Calculated properties

We ran r2SCAN on Co3GaAl2 (space group P4/mmm) (remark: without LO-TO splitting) and found that its top zone-centre optical mode is 412 cm-1.
We ran PBEsol on MgZrPd2 (space group Fm-3m, cubic) (remark: without LO-TO splitting) and found that its top zone-centre optical mode is 265 cm-1.
When La3ZnIn2 (space group P4/mmm, tetragonal) is calculated with HSE06 (remark: without LO-TO splitting), the top zone-centre optical mode is 116 cm-1.
We ran PBEsol on CaLaAgSeTe2 (space group Cmcm) (on the lattice of SrLaAgSeTe2) (remark: without LO-TO splitting) and found that its top zone-centre optical mode is 153 cm-1.
When Cd4HgSeTe4 (space group I-4m2, tetragonal) is calculated with SOGGA (remark: without LO-TO splitting), the top zone-centre optical mode is 170 cm-1.
We ran PET-OMat-S (machine-learned potential) on Ca2PI (space group P-3m1) (remark: without LO-TO splitting) and found that its top zone-centre optical mode is 256 cm-1.
We ran PBEsol on Zn2HfSnO6 (space group R3, rhombohedral) (remark: without LO-TO splitting) and found that its top zone-centre optical mode is 644 cm-1.
We ran MACE-MPA-0 (machine-learned potential) on Zr2NbCo2 (space group Immm, orthorhombic) ((001) plane strained biaxially by +1.2%) (remark: without LO-TO splitting) and found that its top zone-centre optical mode is 226 cm-1.
We ran r2SCAN on AgSnSb (space group F-43m, cubic) (remark: without LO-TO splitting) and found that its top zone-centre optical mode is 104 cm-1.
We ran PBEsol on PbZnSe2 (space group P63mc, hexagonal) (remark: without LO-TO splitting) and found that its top zone-centre optical mode is 209 cm-1.
When Zn2STe (space group P3m1, trigonal) (+1% uniaxial strain parallel to [11-20]) is calculated with PBEsol (remark: without LO-TO splitting), the top zone-centre optical mode is 323 cm-1.
When SrRu2O6 (space group P-31m, trigonal) ((10-10) plane strained biaxially by +1.6%) is calculated with rVV10 (remark: without LO-TO splitting), the top zone-centre optical mode is 624 cm-1. In experiments on unstrained SrRu2O6 (layered hexagonal, Ru honeycomb, P-31m), the highest zone-centre phonon is 632.5 cm⁻¹ (powder, 300 K, polarized Raman).
We ran PBEsol on TiTaNi (space group Fmmm, orthorhombic) (remark: without LO-TO splitting) and found that its top zone-centre optical mode is 329 cm-1.
We ran PBEsol on V3Cu2 (space group I4/mmm, tetragonal) (external pressure of 6 GPa) (remark: without LO-TO splitting) and found that its top zone-centre optical mode is 332 cm-1.
When Fe4Ga3 (space group I4/mmm, tetragonal) is calculated with PET-OMat-S (machine-learned potential) (remark: without LO-TO splitting), the top zone-centre optical mode is 258 cm-1.
When ZrTiV4Mo6 (space group C2/m, monoclinic) is calculated with HSE06 (remark: without LO-TO splitting), the top zone-centre optical mode is 290 cm-1.
When HfNi2Si2 (space group I4/mmm) (at 10 GPa) is calculated with r2SCAN (remark: without LO-TO splitting), the top zone-centre optical mode is 560 cm-1.
When Sn3Se4 (space group Pbam, orthorhombic) is calculated with HISS (remark: doubtful: it relaxed to a cell whose proportions differ from the given one's by over 8%; without LO-TO splitting), the top zone-centre optical mode is 224 cm-1.
We ran PBEsol on K2La2SSe3 (space group P3m1, trigonal) (remark: without LO-TO splitting) and found that its top zone-centre optical mode is 233 cm-1.
We ran SevenNet-0 (machine-learned potential) on W3Ge4 (space group I4/mmm, tetragonal) (remark: without LO-TO splitting) and found that its top zone-centre optical mode is 199 cm-1.
We ran r²SCAN+rVV10 on Sc2STeSe (space group P2/m, monoclinic) (remark: without LO-TO splitting) and found that its top zone-centre optical mode is 301 cm-1.
We ran PBEsol on CsBaCO3F (space group P-6m2, hexagonal) (remark: without LO-TO splitting) and found that its top zone-centre optical mode is 1405 cm-1.
When HfPd5 (space group Cmmm, orthorhombic) is calculated with HSE06 (remark: without LO-TO splitting), the top zone-centre optical mode is 201 cm-1.
We ran PET-OMat-S (machine-learned potential) on HfTaNi2Ge4 (space group P4mm, tetragonal) (remark: without LO-TO splitting) and found that its top zone-centre optical mode is 265 cm-1.
We ran rVV10 on Ag2WS4 (space group I-42m) (+2% uniaxial strain along [100]) (remark: without LO-TO splitting) and found that its top zone-centre optical mode is 427 cm-1.
We ran MACE-MPA-0 (machine-learned potential) on LaNbS4 (space group C2/c, monoclinic) (remark: without LO-TO splitting) and found that its top zone-centre optical mode is 383 cm-1.
We ran PBEsol on Pb5C4Ge (space group I-4m2) (+1% biaxial strain in the (001) plane, other dimensions held) (remark: without LO-TO splitting) and found that its top zone-centre optical mode is 495 cm-1.
When Mg4PdTl (space group I422, tetragonal) is calculated with PET-OMat-S (machine-learned potential) (remark: without LO-TO splitting), the top zone-centre optical mode is 243 cm-1.
When Ga2SeS (space group R3m) (+1% uniaxial strain along [1-100], other dimensions held) is calculated with rVV10 (remark: without LO-TO splitting), the top zone-centre optical mode is 320 cm-1. Measurements on unstrained GaSe0.5S0.5 (alloy, layered hexagonal, P63/mmc) find a highest zone-centre phonon of 340 cm⁻¹ (Raman spectroscopy).
When MgMoN2 (space group P63/mmc) (+2.4% biaxial strain in the (11-20) plane, other dimensions held) is calculated with r2SCAN (remark: without LO-TO splitting), the top zone-centre optical mode is 749 cm-1.
When LaYPdCu (space group Amm2) is calculated with PBEsol (remark: without LO-TO splitting), the top zone-centre optical mode is 151 cm-1.
We ran r2SCAN on Rb2HfCl2Br4 (space group C2/m, monoclinic) (remark: without LO-TO splitting) and found that its top zone-centre optical mode is 296 cm-1.